* PbLu2F8 (C2/m): r2SCAN volume per atom 12.9 Å^3/atom
* Na4WO5 (C2/c): PBE volume per atom 13.3 Å^3/atom
* HgPdCl6 (R-3): r2SCAN+rVV10 volume per atom 22.7 Å^3/atom
* Na4Hg3Sn (R-3m): r2SCAN volume per atom 23.6 Å^3/atom
* AlB2-type MnB2: r2SCAN volume per atom 7.9 Å^3/atom [experiment: volume = 7.93 Å³/atom (diffraction)]
* Na5LiO3 (P-3m1): r2SCAN volume per atom 13.0 Å^3/atom
* FeVO3(OH) (Cc): HSE06 volume per atom 9.0 Å^3/atom
* NpRh2Ge2 (I4/mmm): PBE volume per atom 17.9 Å^3/atom
* TlLaF4 (I41/amd): r2SCAN+rVV10 volume per atom 17.9 Å^3/atom
* Be10O7N2 (R3m): PBE volume per atom 7.0 Å^3/atom
* Mg2PtSi (P63/mmc): PBE volume per atom 17.8 Å^3/atom [experiment: volume = 16.73 Å³/atom (diffraction)]
* ilmenite CdSnO3 (R-3): r2SCANh volume per atom 12.9 Å^3/atom